{"formula": "hexagonal diamond Si", "sg": "No. 194", "xc": "GW (G₀W₀@LDA)", "calculated Eg [eV]": 1.0, "experiment": "optical gap 1.2 eV (4H, single crystal)"}
{"formula": "In2Ga3As3Bi2", "sg": "R3m", "case": "on the lattice of In2Ga3As3Sb2", "xc": "PBE+D3(BJ)", "electronic density of states near the Fermi level (within about 0.2 eV) [states/eV per atom]": 0.140}
{"formula": "rhombohedral ordered ZnS0.5Se0.5", "sg": "No. 160", "case": "uniaxially strained by +1.6% along [0001]", "xc": "DFT (PBEsol)", "a [Å]": 3.872, "length of lattice vector c [Å]": 19.37, "ρ [g/cm³]": 4.789, "avg. NN distance rNN [Å]": 2.359, "shortest bond length from S to its first coordination sphere [Å]": 2.332, "longest S bond length in the first coordination shell [Å]": 2.357}
{"formula": "trigonal ZrPtSSe3", "sg": "No. 156", "xc": "rev-vdW-DF2", "E_f [eV atom⁻¹]": -1.0}
{"formula": "trigonal Ba2LaRu3O9", "sg": "No. 164", "xc": "revPBE", "net spin moment [μ_B/atom]": 0.3}
{"formula": "NaCl-type AlAs", "case": "ε_biax = +3% in the (001) plane", "xc": "DFT (PBE)", "electronic density of states near the Fermi level (within about 0.2 eV) [states/eV per atom]": 0.414, "average electron speed at the Fermi level [10⁵ m/s]": 7.241, "strain energy [meV per atom]": 18.06, "average of the two in-plane principal stresses (tension taken as positive) [GPa]": 4.582}
{"formula": "CuGaSiO4", "sg": "Cc", "case": "+3% biaxial strain in the (001) plane, other dimensions held", "xc": "DFT (PBE)", "strain energy [meV per atom]": 12.39, "average of the two in-plane principal stresses (tension taken as positive) [GPa]": 5.203}
{"formula": "LiBr", "case": "nanosheet, +3.2% equibiaxial in-plane strain", "xc": "PBE+D4", "strain energy [meV per atom]": 7.218, "average in-plane stress σ2D (+ tensile, − compressive) [N/m]": 0.909}
{"formula": "rhombohedral ScInO3", "sg": "No. 161", "xc": "MACE-MPA-0 (machine-learned potential)", "E_f [eV atom⁻¹]": -2.7}
{"formula": "monoclinic ZrPtS4", "sg": "No. 12", "case": "ε_biax = +0.75% in the (100) plane", "xc": "PET-OMat-S+D3(BJ) (machine-learned potential)", "strain energy [meV per atom]": 1.101, "average of the two in-plane principal stresses (tension taken as positive) [GPa]": 1.085}
{"formula": "Cs2BaSnBr5Cl", "sg": "Amm2", "xc": "DFT (PBE)", "remark": "doubtful: it includes the strain energy of another functional's geometry", "E_f [eV atom⁻¹]": -1.7}
{"formula": "trigonal GeTiO4", "sg": "No. 164", "case": "ordered, space group P-3m1, 25% unlike pairs", "xc": "hybrid DFT (HSE06)", "calculated Eg [eV]": 4.9}
{"formula": "trigonal W2Mo2SeTe7", "sg": "No. 156", "case": "ε_biax = -1% in the (0001) plane", "xc": "optB88-vdW", "remark": "doubtful", "directional harmonic mean hole mass ⟨1/mh*⟩⁻¹ [m₀]": 0.685}
{"formula": "ZrNb4N5", "sg": "I4/mmm", "xc": "PET-OMat-S (machine-learned potential)", "elastic stiffness c11 [GPa]": 452.6, "elastic stiffness c12 [GPa]": 287.0, "elastic stiffness c13 [GPa]": 126.7, "elastic stiffness c33 [GPa]": 488.0, "elastic stiffness c44 [GPa]": -32.29}
{"formula": "hcp Ir", "sg": "No. 194", "case": "at a pressure of 15 GPa", "xc": "PET-OMat-S (machine-learned potential)", "lowest zone-center optical phonon frequency (negative if imaginary) [cm⁻¹]": 118.9}
{"formula": "monoclinic Ge5Si7", "sg": "No. 8", "xc": "PET-MAD-S 1.6 (machine-learned potential)", "bulk modulus [GPa]": 80}
{"formula": "Pd2LiAg3H4", "sg": "Amm2", "xc": "PET-OMat-S (machine-learned potential)", "lowest zone-center optical phonon frequency (negative if imaginary) [cm⁻¹]": 38.78}
{"formula": "cubic TiCo2Bi", "sg": "No. 225", "xc": "DFT-LDA", "calculated Eg [eV]": 0.0}
{"formula": "Sr2SnTiO6", "sg": "P4/mmm", "xc": "HSEsol", "calculated direct band gap [eV]": 3.850}
{"formula": "cubic Ga4O", "sg": "No. 215", "case": "lattice parameters set to Ga4N values", "xc": "DFT-LDA", "electronic density of states near the Fermi level (within about 0.2 eV) [states/eV per atom]": 0.501}
{"formula": "tetragonal HfWO4", "sg": "No. 123", "xc": "DFT (PBEsol)", "electronic density of states near the Fermi level (within about 0.2 eV) [states/eV per atom]": 0.680}
{"formula": "orthorhombic Ti2TaRh6Pt3", "sg": "No. 25", "xc": "PET-OMat-S (machine-learned potential)", "V/N [Å³/atom]": 15}
{"formula": "Cu2ZnV3O8", "sg": "C2/m", "xc": "PBE+U", "a [Å]": 10.38, "unit cell dimension b [Å]": 5.952, "length of lattice vector c [Å]": 5.987, "β (conventional cell) [degrees]": 123.7}
{"formula": "Mn5AgF12", "sg": "Cmmm", "xc": "PBE+U", "V/N [Å³/atom]": 14}
{"formula": "orthorhombic AlNbO4", "sg": "No. 65", "case": "ε_biax = +0.8% in the (010) plane", "xc": "HSE06@PBE", "calculated Eg [eV]": 3.4}
{"formula": "Sr2RuFeO6", "sg": "Fm-3m", "xc": "DFT (PBEsol)", "net spin moment [μ_B/atom]": 0.6}
{"formula": "monoclinic ordered PbSe0.5Te0.5", "sg": "No. 12", "case": "R-3m site ordering", "xc": "PBE0", "remark": "doubtful: it includes the strain energy of another functional's geometry", "E − E(C2/m ordering) [meV per atom]": -10.82}
{"formula": "cubic Mn3InC", "sg": "No. 221", "xc": "DFT (PBE)", "remark": "doubtful", "V/N [Å³/atom]": 12}
{"formula": "tetragonal MoW2", "sg": "No. 139", "case": "lattice parameters set to NbW2 values", "xc": "DFT (PBEsol)", "ρλ perpendicular to the c-axis [10⁻¹⁶ Ω m²]": 7.861, "ρ0 × λ (∥ c) [10⁻¹⁶ Ω m²]": 7.694}
{"formula": "cubic Pd", "sg": "No. 225", "xc": "GFN1-xTB (tight binding)", "shear modulus (VRH average) [GPa]": 8.16, "VRH-averaged elastic modulus E [GPa]": 24.04, "elastic stiffness c11 [GPa]": 151.7, "elastic stiffness c12 [GPa]": 149.2, "elastic stiffness c44 [GPa]": 21.65, "Poisson's ratio (Hill)": 0.473, "experiment": "shear modulus 50 GPa, Young's modulus 117 GPa (fcc), C11 227 GPa (cubic, single crystal, 298 K, adiabatic), C12 176 GPa (single crystal, 300 K), C44 71.37 GPa (single crystal, 293 K, ultrasonic), Poisson's ratio 0.39 (fcc)"}
{"formula": "monoclinic AlScTa2O8", "sg": "No. 3", "case": "uniaxially strained by +3% along [001]", "xc": "DFT (PBEsol)", "calculated Eg [eV]": 3.3}
{"formula": "cubic Pb2ZrTiO6", "sg": "No. 225", "xc": "WC", "calculated direct band gap [eV]": 2.431}